r²SCAN predicts that Ba2ZnF6 [Cmce] has a theoretical E_g of 5.77 eV.

Our DFT code (r2SCAN) predicts that silicon with gallium and phosphorus concentrations of 10^17.3 and 10^16 cm⁻³ respectively, grown at 1100 °C under a hydrogen partial pressure of 10^−4 bar and post-annealed at 600 °C (remark: in holes, at the solubility limit) has a log10 doping limit (cm⁻³) of 20.39.

r2SCAN+rVV10 gives Al2TeSe2 [I41md] a volume per atom of 28.2 A^3/atom.

RPBE predicts that the (011) surface of NpTe2 [Immm] has an E_ad of H using RPBE of 0.64 eV.

HSE (33% exact exchange) defect energies in mass action gives zinc-doped GaAs with a dopant concentration of 10^17.85 cm⁻³, annealed at 400 °C after growth at 720 °C, an anion share of 0.5 and a hydrogen partial pressure of 10^−1 bar (remark: in holes, at the solubility limit) a log10 doping limit (cm⁻³) of 19.77.

r²SCAN gives AuO2 [P4_2/mnm] a density ρ of 10.73 g/cc, an energy above the lowest-energy combination of other phases of 231 meV atom⁻¹, a cohesive energy per atom of 2.93 eV per atom and a DOS at E_F of 0.28 per eV per atom.

r2SCAN+rVV10 gives SrBNCl2 [R3m] an E_f of -2.28 eV per atom.

VASP (PBE, k-mesh) gives the negatively charged NV center in cubic SiC strained by (+1.45%, +1.45%, −1.1%) a zero-phonon line of 0.7769 eV, a Huang-Rhys factor S of 0.932 and a radiative lifetime (τ_r) of 161 ns.

r2SCAN+U, scaled to measurement predicts that langbeinite-type Cs2Mg2W3O12 (ion: Mn2+) has a Mn²⁺ emission energy (r2SCAN+U) of 1.82 eV.

r²SCAN predicts that Ag3Bi5I12 [R3] (non-spin-polarized) has an E_f of -0.38 eV per atom.

RPBE harmonic vibrations gives the −2% strained Pd3Au/Pt/Au(111) surface at 250 °C a CO–metal stretching vibration frequency in the atop geometry of 445 cm⁻¹ and a vibrational frequency of the C–O stretch of CO on the atop site of 2059 cm⁻¹.

r²SCAN predicts that BaSiN2 [Cmce] has a volume per atom of 15.2 A^3/atom. Measurements on BaSiN2 (Cmce) find a volume of 15.09 Å³/atom (150 K, diffraction).

r²SCAN predicts that LaPd2Zn2 [I4/mmm] has an E_f of -0.66 eV per atom.

r²SCAN gives La9Ru4In5 [I4/mmm] a volume per atom of 27.6 A^3/atom.

GGA-PBE gives LaY [P-6m2] a net magnetic moment μ of 0.00 μB/atom.

r²SCAN predicts that Na2Si2O5 [P21/c] has an E_f of -2.73 eV per atom. In the lab, it shows a formation enthalpy of -2473.6 kJ/mol, or -2.8486 eV/atom (monoclinic, 298 K).

GGA-PBE gives the (101) surface of Sc3Zr [I4/mmm] a surface energy of 1.36 J m⁻².

r²SCAN predicts that CaHPO4 [Cmc2_1] has a density ρ of 2.78 g/cc, an energy above the lowest-energy combination of other phases of 108 meV atom⁻¹ and a cohesive energy per atom of 5.22 eV per atom. As measured, CaHPO4 (monetite, P-1) has a density of 2.929 g/cm³ (298 K).

VASP (LDA) predicts that a doped Ge layer (d = 30 nm, N_Ga = 4×10²⁰ cm⁻³) on a substrate with N_P = 1×10¹⁸ cm⁻³ after t = 0.003 s at T = 850 °C has an electrically active impurity concentration at the surface of 38.1 10¹⁹ cm⁻³.

vdW-DF-cx gives HfSnO3 [R-3] a volume per atom of 17.0 A^3/atom.

r²SCAN predicts that RhIr2SnB [P4/mbm] has a net magnetic moment μ of 0.00 μB/atom.

GGA-PBE gives the (01-18) surface of Lu2Nb2CN3 [R-3m] an electron work function of 2.66 eV.

GGA-PBE predicts that the (331) surface of ScAg2Al [Fm-3m] has a surface energy of 1.23 J m⁻².

r²SCAN gives KVTeO5 [P-1] an E_f of -1.99 eV per atom.

Our DFT code (PBEsol) predicts that GaN: the GaN(10−10) surface with 1 Mg and 1 O added, structure 3e1dbb has an energy relative to the initial configuration of -0.52 eV.

r²SCAN gives Th2AsTe2 [Cmcm] a volume per atom of 31.8 A^3/atom.

DD-RSH-CAM with spin-orbit coupling predicts that Tl2MgCl4 [I4/mmm] has a theoretical E_g of 5.78 eV.

the learned potential PET-OMATPES, at its own relaxed structure and not DFT's gives Ba3NiPdCu [Cmc2_1] a volume V after geometry optimisation with a machine-learned force field of 30.45 A^3/atom, a MLIP formation energy (MLIP-relaxed structures) of -0.229 eV per atom and a MLIP energy above competing phases (MLIP-relaxed structures) of 58 meV atom⁻¹.

rev-vdW-DF2 gives SnCl2F2 [I4/mmm] a net magnetic moment μ of 0.00 μB/atom.

r2SCAN+rVV10 predicts that the (111) surface of BaSrPdHg [F-43m] has a surface energy of 0.66 J m⁻².

r2SCAN+rVV10 gives CdBrCl [P2/m] a density ρ of 4.70 g/cc, an energy above the lowest-energy combination of other phases of 3 meV atom⁻¹ and a cohesive energy per atom of 2.61 eV per atom.

learned potential, on a structure that it relaxed and DFT didn't predicts that the (10-10) surface of DyRu3B2 [P6/mmm] has a N adsorption energy from a machine-learned potential (structure relaxed with the same potential) of -1.37 eV.